Q: What does SevenNet-l3i5 (machine-learned potential) give for ordered SnSi₁.₅Ge₀.₅C₂ (Cm, no. 8) (biaxially strained by +1% in the (001) plane)?
A: The atomic volume is 14.9 A^3/atom.

Q: What does DFT (PBE) give for PdZnAl₆ (Pmmm, no. 47)?
A: The atomic volume is 15.8 A^3/atom.

Q: What does PET-MAD-S 1.6+D3(BJ) (machine-learned potential) give for selenium (P3₂21, no. 154)?
A: The atomic volume is 29.4 A^3/atom.
Experimentally, Se (P21/c) has a volume of 29.25 Å³/atom (150 K, diffraction).

Q: What does DFT-LDA give for FeCoB (Ima2) (-0.75% biaxial strain in the (001) plane)?
A: The atomic volume is 8.2 A^3/atom.

Task: estimate the DFT (PBE) result for rock-salt InSb (Fm-3m).
Answer: atomic volume 29.1 A^3/atom
In the lab, InSb (F-43m) shows a volume of 33.98 Å³/atom (diffraction).

Task: estimate the rev-vdW-DF2 result for BSb (F-43m).
Answer: atomic volume 18.5 A^3/atom

Task: estimate the DFT (PBEsol) result for InGaP2 (P3m1).
Answer: atomic volume 22.7 A^3/atom

Q: What does PET-MAD-S 1.6 (machine-learned potential) give for ordered Ge₂.₅Sn₀.₅N₄ (Pm, no. 6)?
A: The atomic volume is 13.0 A^3/atom.

Q: What does DFT (PBEsol) give for CsSnBrI₂ perovskite (P4/mmm, no. 123) (biaxially strained by +0.75% in the (001) plane)?
A: The atomic volume is 44.6 A^3/atom.

Task: estimate the DFT-LDA result for 4H-silicon carbide.
Answer: atomic volume 10.1 A^3/atom
As measured, SiC (R3m) has a volume of 10.34 Å³/atom (diffraction).

Task: estimate the DFT (PBE) result for ZrNbMn (Imma, no. 74).
Answer: atomic volume 17.3 A^3/atom

Task: estimate the MACE-MPA-0 (machine-learned potential) result for Ga₂AlAs₃ (P3m1, no. 156) (+2% uniaxial strain parallel to [112̄0]).
Answer: atomic volume 23.8 A^3/atom

Q: What does MACE-MPA-0+D3(BJ) (machine-learned potential) give for ordered CdSe₀.₅Te₀.₅ (Cm, no. 8)?
A: The atomic volume is 31.9 A^3/atom.

Q: What does DFT (PBE) give for ordered Sc₀.₆Al₀.₄N (I4/mmm, no. 139)?
A: The atomic volume is 10.4 A^3/atom.

Q: What does DFT (PBE) give for NiCu3 (Cmmm) (-1.2% biaxial strain in the (100) plane)?
A: The atomic volume is 11.6 A^3/atom.

Q: What does DFT (PBEsol) give for CoPdPAs (Pmm2)?
A: The atomic volume is 14.2 A^3/atom.